Relaxed structures from a DFT study of In on Hf's site in HfO2 (Pca21)

They can include metastable forms and reference structures, such as a clean host or a free molecule. Learned potentials proposed many of the starting structures, and made any amorphous part.

A periodic cell (Hf31InO64, charge +1), relaxed in r2SCAN with forces of up to 0.24 eV/Å left:
96
Lattice="10.4923 0 0 5.2462 -10.0601 0 5.2462 0 -10.1175" pbc="T T T"
Hf 15.914 -3.86 -10.114
Hf 8.031 -1.153 -10.106
O 19.694 -9.956 -8.855
O 11.865 -0.27 -8.853
O 14.573 -9.887 -8.826
O 11.906 -5.272 -8.8
O 17.181 -5.258 -8.837
O 14.548 -4.87 -8.839
O 9.249 -4.849 -8.85
O 6.659 -0.018 -8.804
O 10.28 -7.728 -8.366
O 16.561 -7.875 -8.323
O 8.814 -7.361 -8.324
O 13.767 -7.261 -8.336
O 11.18 -2.935 -8.267
O 5.956 -2.831 -8.325
O 13.827 -2.202 -8.294
O 8.556 -2.145 -8.274
Hf 18.149 -9.049 -7.573
Hf 15.576 -6.221 -7.585
Hf 7.659 -3.837 -7.589
Hf 12.985 -3.848 -7.559
Hf 5.082 -1.151 -7.584
Hf 10.335 -1.237 -7.581
Hf 13.092 -8.982 -7.508
Hf 10.345 -5.93 -7.423
O 9.11 -9.855 -6.307
O 14.365 -9.914 -6.296
O 6.435 -5.221 -6.325
O 14.332 -4.867 -6.319
O 9.049 -4.792 -6.299
O 6.484 -0.179 -6.303
O 11.725 -0.207 -6.329
O 11.728 -5.121 -6.24
O 12.335 -7.807 -5.944
O 7.183 -7.89 -5.812
O 15.005 -7.259 -5.834
O 7.162 -2.86 -5.778
O 4.558 -2.169 -5.788
O 9.798 -7.124 -5.722
O 12.437 -2.825 -5.749
O 9.803 -2.166 -5.747
Hf 10.668 -8.859 -5.054
Hf 15.946 -8.887 -5.035
Hf 8.034 -6.224 -5.02
Hf 13.293 -6.201 -5.048
Hf 5.427 -3.849 -5.041
Hf 10.684 -3.787 -4.957
Hf 8.039 -1.204 -5.012
Hf 13.327 -1.172 -5.02
O 9.314 -9.861 -3.776
O 14.555 -9.874 -3.803
O 6.677 -5.2 -3.788
O 11.934 -5.205 -3.764
O 9.3 -4.841 -3.777
O 14.543 -4.845 -3.797
O 6.683 -0.162 -3.787
O 11.928 -0.174 -3.804
O 5.981 -7.873 -3.281
O 11.229 -7.863 -3.282
O 13.839 -7.227 -3.329
O 8.588 -7.205 -3.235
O 5.969 -2.838 -3.244
O 11.224 -2.843 -3.201
O 3.353 -2.162 -3.233
O 8.595 -2.195 -3.249
Hf 7.709 -8.892 -2.498
Hf 12.964 -8.879 -2.525
Hf 5.086 -6.211 -2.536
Hf 10.331 -6.206 -2.527
Hf 7.707 -3.867 -2.513
Hf 12.968 -3.834 -2.514
Hf 5.095 -1.159 -2.507
Hf 10.329 -1.154 -2.514
O 14.272 -9.953 -1.318
O 6.454 -5.217 -1.255
O 11.729 -5.225 -1.26
O 3.852 -4.799 -1.276
O 9.092 -4.846 -1.258
O 1.277 -0.275 -1.289
O 6.452 -0.18 -1.257
O 9.098 -9.859 -1.238
O 4.443 -7.168 -0.842
O 7.156 -7.856 -0.747
O 12.406 -7.882 -0.728
O 9.8 -7.204 -0.716
O 1.944 -2.884 -0.671
O 7.151 -2.885 -0.699
O 4.538 -2.161 -0.688
O 9.79 -2.198 -0.716
In 5.346 -8.908 -0.099
Hf 13.288 -6.158 -0.094
Hf 10.675 -8.892 -0.005
Hf 8.042 -6.217 -0.011
Hf 5.417 -3.86 -0.002
Hf 8.042 -1.199 -0.007
